Zn2BiS [R-3m]
functional: hybrid DFT (HSE06)
calculated band gap: 0.0 eV

NaLi3B2F10 [C2/m]
functional: G0W0+BSE
binding energy of the lowest direct exciton: 2.231 eV
energy of the lowest bright exciton: 10.43 eV
refractive index at 589 nm with excitons: 1.318

Ca4Sn6AlZn [P1]
functional: DFT (r2SCAN)
energy of formation: -0.4 eV per atom

In3AlPSb3 [Amm2], using the In3AlAsSb3 cell parameters
functional: PET-MAD-S 1.6 (machine-learned potential)
lowest optical phonon at the zone centre (negative if imaginary): 35.48 cm⁻¹

Cs2KOI [P4/mmm]
functional: r²SCAN+D4
remark: doubtful: the cell and its end members may not have kept one structure
energy of mixing from K3OI and Cs3OI in the Pm-3m structure: 17.90 meV/atom

ZrOHI [R-3m]
functional: TASK
mean electron mass: 1.42 electron masses

Ba2LaNbO6 [C2/m], under uniaxial strain of -1% in the [010] direction
functional: DFT (r2SCAN)
lowest optical phonon at the zone centre (negative if imaginary): 58.30 cm⁻¹
mean electronic relative permittivity: 4.494
long-wavelength refractive index (mean over directions): 2.120

inverse spinel Cd2SnO4 [Imma]
functional: PET-OMAD-S (machine-learned potential)
energy relative to the Pbam structure: 19.87 meV/atom

Ag3NbSeTe3 [R3m]
functional: DFT (r2SCAN)
static permittivity: 7

Au2Al2Se3Te [C2], at 2 GPa
functional: DFT (r2SCAN)
mean electronic relative permittivity: 8.289
long-wavelength refractive index (mean over directions): 2.879

CsZnInCl6 [P312]
functional: DFT-PBEsol
mean electronic relative permittivity: 2.868
long-wavelength refractive index (mean over directions): 1.694
birefringence (extraordinary less ordinary index): -0.120

SrNi2Si2 [I4/mmm]
functional: DFT (r2SCAN)
lattice constant a: 4.049 Å
lattice constant c: 10.21 Å
density: 5.180 g/cm³
mean distance to the nearest neighbour: 2.478 Å
shortest distance from Si to its first shell of neighbours: 2.292 Å
longest distance from Si to its first shell of neighbours: 2.292 Å

CaY2SnN [P4/mmm]
functional: PET-MAD-S 1.6 (machine-learned potential)
shear modulus (Hill average): 60.63 GPa
Young's modulus (Hill average): 144.2 GPa
elastic constant C11: 162.4 GPa
elastic constant C12: 51.52 GPa
elastic constant C13: 34.95 GPa
elastic constant C33: 133.9 GPa

MgScAu2Si2 [P-6m2]
functional: DFT-PBEsol
lowest optical phonon at the zone centre (negative if imaginary): 78.51 cm⁻¹

Ti2Cd [P63/mmc]
functional: DFT (LDA)
net moment: 0.0 μB per atom

YMgLaAg [F-43m]
functional: PET-MAD-S 1.6 (machine-learned potential)
energy of formation: -0.2 eV per atom

MgMnPt2 [Pmmm]
functional: LDA (VWN)
calculated band gap: 0.0 eV

Cd2HgS3 [P63mc]
functional: Stillinger-Weber (force field)
volume: 25 Å³ per atom

MgSn2ZnSe4 [P-42m]
functional: PET-OMat-S (machine-learned potential)
lowest optical phonon at the zone centre (negative if imaginary): 38.75 cm⁻¹

TiSiC2 [P-4m2]
functional: DFT (LDA)
calculated band gap: 0.3 eV

t-Se, under uniaxial strain of +3% in the [0001] direction
functional: DFT (LDA)
remark: doubtful: it relaxed to a cell whose proportions differ from the given one's by over 8%
volume: 23 Å³ per atom
measured: unstrained Se (P3121): volume = 27.26 Å³/atom (diffraction)

Ca2ZnO3 [C2/m]
functional: BEEF-vdW
calculated band gap: 2.9 eV

3R-MoSe2
functional: B1WC
calculated band gap: 1.6 eV
measured: MoSe2 (R3m): optical gap = 1.54 eV (nanostructure, 1 layer, photoluminescence)

MgGeF6 [Fm-3m]
functional: DFT-PBEsol
volume: 14 Å³ per atom

Zr4C3N [Pm-3m]
functional: MS2
density of states within about 0.2 eV of the Fermi level: 0.193 states/eV per atom

In2Al2PSb3 [R3m]
functional: DFT (r2SCAN)
volume: 30 Å³ per atom

ordered Sc0.5In0.5N [P3m1], under uniaxial strain of -3% in the [1-100] direction
functional: DFT (LDA)
energy relative to the unstrained cell: 5.449 meV/atom
uniaxial stress, positive in tension: -3.882 GPa

Cd2HgS2Te [P3m1]
functional: DFT (r2SCAN)
lowest optical phonon at the zone centre (negative if imaginary): 20.02 cm⁻¹

Ti3NbIn2 [P4/mmm], external pressure of 10 GPa
functional: DFT (r2SCAN)
remark: without LO-TO splitting
top optical phonon: 278 cm⁻¹

Mg2Si2P3Bi [C2]
functional: PBEsol+D3
mean electron mass: 0.28 electron masses

WO3 [Pm-3m], +2.25% shear strain between [001] and [110]
functional: CHGNet 0.3.0 (machine-learned potential)
energy relative to the unstrained cell: 1.086 meV/atom
shear stress: 1.062 GPa

HfTaF6 [Fm-3m]
functional: DFT-PBEsol
remark: doubtful: a missing or small moment may come from starting with too little spin, or none
density of states within about 0.2 eV of the Fermi level: 0.998 states/eV per atom
elastic constant C11: 280.1 GPa
elastic constant C12: 19.81 GPa
elastic constant C44: -12.29 GPa